Calculated properties

tetragonal ordered In0.5Al0.5P (I-42d) by HSE => calculated minimum vertical band gap 2.350 eV; vs measured: In0.5Al0.5P (zincblende random alloy, F-43m): smallest direct gap 2.6 eV (film, low-temperature optical absorption)
trigonal Sc5FeS6 (scandium iron sulfide) (P-31m) by GGA-PBEsol (remark: not the ground state) => softest optical mode frequency at q = 0 (negative if unstable) -62.62 cm-1
tetragonal intermetallic GaRh3 (I4/mmm) by optPBE-vdW => ΔEf -0.3 eV/atom
monoclinic Be2N3SbSi2 (C2) by r²SCAN (remark: without LO-TO splitting) => highest Γ-point phonon frequency 969 cm-1
Al2CO (P-4m2) by r²SCAN => ΔEf -1.5 eV/atom
tetragonal KCo2P2 (potassium cobalt phosphide) (I4/mmm) by RPA@r2SCAN (remark: doubtful: it includes the strain energy of another functional's geometry) => ΔEf -0.5 eV/atom
rhombohedral PbBi2SnO6 (lead bismuth tin oxide) (R3) by GGA-PBEsol => a 5.991 Å, lattice parameter c 15.12 Å, theoretical density 8.906 g/cm³, average nearest-neighbour interatomic distance 2.182 Å
tetragonal AsKLi2S4 (I-42m) by HSE => Γ-point frequency of the computational cell's topmost phonon branch 425.5 cm-1
orthorhombic NaAgS (sodium silver sulfide) (Cmme) by r²SCAN => bulk modulus B 32 GPa
monoclinic Al3In4P6Sb (Cm) by HSE => calculated band gap 1.8 eV
Ti6BSb2 (P-62m) by r2SCAN+rVV10 => V/N 17 Å³ per atom
tetragonal Au4ZnGe2 (gold zinc germanide) (P4/mmm) by vdW-DF3-opt2 => electronic density of states near the Fermi level (within about 0.2 eV) 0.216 states/eV per atom
tetragonal AgO4PSr (I-4), with the lattice vectors of CaAgPO4 by r2SCAN+D3(BJ) (remark: without LO-TO splitting) => highest Γ-point phonon frequency 1052 cm-1
rhombohedral MoB3 (molybdenum boride) (R-3m) by TM => V/N 9 Å³ per atom
triclinic AgAuN4Te2 (P-1), +1.5% [010] uniaxial strain by HSE06+D3 => V/N 28 Å³ per atom
AgGaO2 (I-42d), +2.4% uniaxial strain along [110], other dimensions held by optB88-vdW (remark: doubtful: the gap is so narrow that the bands may be crossed or inverted) => calculated minimum vertical band gap 0.246 eV; vs measured: unstrained AgGaO2 (β, Pna21): band gap 2.1 eV
rhombohedral intermetallic Nb2Cr3Mo (R-3m), ε_biax = +1% in the (0001) plane, all other strains zero by LDA => electronic density of states near the Fermi level (within about 0.2 eV) 1.275 states/eV per atom
monoclinic Cd2S3SeZn2 (C2) by HSE => average nearest-neighbor distance at the 4-coordinate Zn site 2.387 Å
HfTiSi2C4 (P3m1) by PET-MAD-S 1.6+D3(BJ) (machine-learned potential) => softest optical mode frequency at q = 0 (negative if unstable) 69.94 cm-1
rhombohedral AlAs2Ga4P3 (R3m), +1.5% (10-10) biaxial strain by r²SCAN (remark: without LO-TO splitting) => highest Γ-point phonon frequency 418 cm-1
monoclinic Ta6O (tantalum oxide) (C2/m), -1.2% (001) biaxial strain by SevenNet-0 (machine-learned potential) => softest optical mode frequency at q = 0 (negative if unstable) 37.77 cm-1
triclinic Ge2PbSi8Sn (P1) by HSE => ΔEf 0.1 eV/atom
tetragonal intermetallic TiCu4Al3 (P4/mmm) by PET-OMat-S (machine-learned potential) => V/N 14 Å³ per atom
CdSnPAs (I212121), +1% biaxial strain in the (100) plane by r2SCAN+D3(BJ)-ATM => V/N 27 Å³ per atom